Calculated properties

S2 Se2 Si1 Sn1 (P2/m, monoclinic) / HSE06@PBE / computed band gap: 1.2 eV
C1 Mn1 Mo1 S1 (P-6m2, hexagonal) / MACE-MPA-0 (machine-learned potential) / volume: 12 Å³ per atom
Mn2 O1 S1 (R-3m, rhombohedral), AFM, alternating (10-11) planes / GGA-PBEsol / volume: 13 Å³ per atom
HgY (Pm-3m) / revPBE / D(E) averaged from about 0.2 eV below to about 0.2 eV above E_F: 1.045 states/eV per atom / ⟨v_F⟩: 3.608 10⁵ m/s
rocksalt HfC (Fm-3m, cubic) / GGA-PBE / volume: 13 Å³ per atom
tetragonal PbTiO3 (P4mm, tetragonal), under uniaxial strain of +1.2% in the [100] direction / GW (G0W0@PBE) / computed band gap: 3.6 eV
ZnHgSeTe (P3m1), on the lattice of CdHgSeTe / r²SCAN (remark: doubtful) / elastic constant C44: 15.29 GPa / Poisson's ratio ν_H in the Hill approximation: 0.297 / longitudinal wave velocity of the polycrystalline aggregate: 2.742 km/s / v_t (polycrystal): 1.473 km/s / Debye temperature (elastic): 153.9 K
C3 Hf1 Si2 (I-4m2, tetragonal) / GGA-PBE / computed band gap: 0.3 eV
Nb1 O1 Se1 (Cmmm, orthorhombic) / GGA-PBEsol / volume: 16 Å³ per atom
awaruite (Ni3Fe), at a pressure of 7.5 GPa / EAM (force field) / volume: 10 Å³ per atom; vs experimental value: Ni3Fe (Pm-3m) at ambient pressure: volume = 11.14 Å³/atom (diffraction)
Cu2SeBr2 (Pmmm), at 2 GPa / r²SCAN+D3(BJ) / D(E) averaged from about 0.2 eV below to about 0.2 eV above E_F: 0.750 states/eV per atom
Ba1 O6 Sn1 Sr1 Ti1 (I-4, tetragonal) / GGA-PBE / computed band gap: 3.1 eV
tetragonal HfO2, under uniaxial strain of +3% in the [001] direction / GGA-PBEsol (remark: without LO-TO splitting) / maximum zone-center phonon frequency (no LO-TO splitting): 679 cm⁻¹; vs experimental value: unstrained HfO2 (P21/c): highest zone-centre phonon = 773 cm⁻¹ (Raman scattering)
In1 Li1 S2 Zn1 (I-4m2, tetragonal) / HSE06@PBE / computed band gap: 2.1 eV
Ag1 Al4 Cu11 (P-4m2, tetragonal) / GGA-PBE / D(E) averaged from about 0.4 eV below to about 0.4 eV above E_F: 0.300 states/eV per atom
face-centered cubic Pt / GGA-PBE / volume: 16 Å³ per atom; vs experimental value: volume = 15.09 Å³/atom (diffraction)
Br6 Cr1 Ga1, freestanding sheet / GGA-PBEsol / ionisation energy: 6.4 eV
Br1 Cs1 Ge1 I2 (Pmm2, orthorhombic) / optB88-vdW / electron effective mass: 0.55 mₑ
Ge1 Hf1 O4 (R-3m, rhombohedral) / CHGNet 0.3.0 (machine-learned potential) / compression modulus: 233 GPa; vs experimental value: Ge1 Hf1 O4 (I41/a): bulk modulus = 242 GPa
C1 Ge2 O2, freestanding sheet, -3% equibiaxial in-plane strain / PBE+D3(BJ) / EA: 5.7 eV
Ag3 Hg1 (Pm-3m, cubic) / PET-OMAD-S (machine-learned potential) / compression modulus: 111 GPa
In3PAs2 (P3m1) / GFN1-xTB (tight binding) / volume: 28 Å³ per atom
HfTi3Si4 (Pm), +3% uniaxial strain along [010] / GGA-PBE / D(E) averaged from about 0.2 eV below to about 0.2 eV above E_F: 0.298 states/eV per atom / energy relative to the unstrained structure: 8.153 meV per atom / stress along the uniaxial loading direction (positive for tension): 5.765 GPa
O2 Sn1 (P4_2/nmc, tetragonal) / PET-MAD-S 1.6+D3(BJ) (machine-learned potential) / volume: 11 Å³ per atom; vs experimental value: O2 Sn1 (P42/mnm): volume = 11.92 Å³/atom (diffraction)